Formula, Space group, System, experiment, Method, Remark, Result
trigonal InGa2Al3N6, P3m1, "neutral nitrogen vacancy (site 4 of 6), calculated in a cell of 36 atoms", -, DFT-PBE, -, mean outward NN displacement Δr around the defect -0.081 angstrom; maximum atomic displacement in the host lattice 0.192 angstrom
cubic Laves phase ZrNi2, -, -, -, DFT (LDA), -, D(E) averaged from about 0.4 eV below to about 0.4 eV above EF 1.018 states/eV per atom
tetragonal YRu2Si2, I4/mmm, "substitutional cerium impurity at the yttrium site, 1 out of 5", -, DFT-r2SCAN, -, "cell parameter a 4.170 angstrom; unit-cell edge length c 9.560 angstrom; ⟨dNN⟩ (dopant site, 18-fold coordination) 3.228 angstrom; change in average atomic volume 0.413 %"
YCl, R-3m, "sheet, 1 layer", -, PBE+D3(BJ), -, enthalpy of formation -1.52 eV per atom
Mg3I5Cl, P31m, -, -, r²SCAN+D3(BJ), -, GH 9.84 GPa; Young's modulus (Voigt–Reuss–Hill average) 24.81 GPa; ΔE_mix vs. P-3m1 MgI2 and P-3m1 MgCl2 21.32 meV/atom; Poisson's ratio (Hill) 0.260
tetragonal Sr2CaTa3O9, P4/mmm, "neutral tantalum vacancy (site 1 of 2), 30-site supercell, all Δμ = 0 relative to the elemental phases", -, DFT (LDA), doubtful: it includes the strain energy of another functional's geometry, ΔEf 2.47 eV
L10 MnGa, -, "(110) surface plane, t_film = 5.8 Å", -, DFT-r2SCAN, -, vacuum work function 4.49 eV
orthorhombic ordered Mg0.25Cd0.75O, Amm2, "(010) surface plane, t_film = 8.7 Å", -, optB88-vdW, doubtful: the gap is so narrow that the bands may be crossed or inverted, calculated band gap 0.02 eV
cubic ordered Ca0.75Sr0.25, Pm-3m, -, -, DFT-PBEsol, -, mean atomic volume 43.3 A^3/atom
hexagonal GeHfO4, P6_3mc, "neutral oxygen vacancy (site 2 of 2), 36-site supercell, all Δμ = 0 relative to the elemental phases", -, LAK, doubtful: it includes the strain energy of another functional's geometry, ΔEf 4.08 eV
hexagonal Nb2CO, P-6m2, "(11-20) surface plane, t_film = 9.0 Å", -, DFT (LDA), -, vacuum work function 3.96 eV
monoclinic ZrO2, P21/c, "(010) surface, 7.8 Å film", -, DFT-r2SCAN, -, ⟨dNN⟩ 2.023 angstrom; slab thickness between the outermost nuclei 6.834 angstrom; shortest interatomic distance d_min 1.928 angstrom
trigonal WSSe, P-3m1, "two-dimensional (2D) nanosheet, 2 monolayers", "WSSe (P3m1): optical gap 1.89 eV (film, 1 layer, 4 K, reflectance contrast and photoluminescence)", PBE+D3(BJ), -, calculated band gap 1.36 eV
orthorhombic ordered Hf0.75Zr0.25O2, Amm2, -, -, mBJ, -, calculated largest gap near EF 5.582 eV; calculated ε(lowest unoccupied) − ε(highest occupied) 5.582 eV
trigonal CdZnSSe, P3m1, -, -, DFT-PBEsol, -, enthalpy of formation -0.62 eV per atom
α-cristobalite GeO2, P41212, "(001) surface, 9.0 Å film", -, vdW-DF, -, ionization energy 8.02 eV
trigonal TaNbC, P3m1, "(11-20) surface plane, t_film = 7.8 Å", -, DFT (LDA), -, vacuum work function 3.35 eV
W2MoReSeS7, -, two-dimensional (2D) nanosheet, -, DFT-r2SCAN, doubtful: it includes the strain energy of another functional's geometry, enthalpy of formation -0.75 eV per atom
tetragonal BaMn2Sb2, I4/mmm, "neutral barium vacancy, 25-site supercell, all Δμ = 0 relative to the elemental phases", -, DFT-r2SCAN, -, ΔEf 3.95 eV
3C-silicon carbide, -, "(110) surface plane, hydrogen-terminated film, 7.7 Å thick", -, DFT (LDA), -, ionization energy 5.28 eV
orthorhombic tantalum pentoxide (Ta2O5), Cmmm, -, Ta2O5 (phase not stated): density 8.2 g/cm³ (printed as specific gravity), DFT (LDA), -, cell parameter a 3.822 angstrom; b-axis length 12.95 angstrom; unit-cell edge length c 3.848 angstrom; crystallographic density Dx 7.706 g cm⁻³; ⟨dNN⟩ 1.927 angstrom; shortest interatomic distance d_min 1.895 angstrom
chalcopyrite magnesium silicon nitride, -, "neutral nitrogen vacancy, calculated in a cell of 32 atoms", -, DFT-PBEsol, -, net spin magnetisation per cell 0.925 μ_B; maximum spin magnetic moment on a single atom 0.108 μ_B
monoclinic BiSbP2O8, Pm, -, -, DFT (LDA), -, mean atomic volume 13.0 A^3/atom
fluorite-type AuGa2, -, -, -, SevenNet-l3i5 (machine-learned potential), -, bulk modulus K 69 GPa